DFT results

1T-tantalum(IV) sulfide; r²SCAN+D3(BJ); average volume per atom 19.4 Å³ per atom [experiment: TaS2 (Fmm2): volume 35.06 Å³/atom (diffraction)]
ZrTiS$_3$Se in #156, $\mathrm{As_{Se}}$ defect, 1 in every 4 substituted; rev-vdW-DF2; mean density of states in a window of roughly ±0.4 eV centred on E$_F$ 0.344 states/eV per atom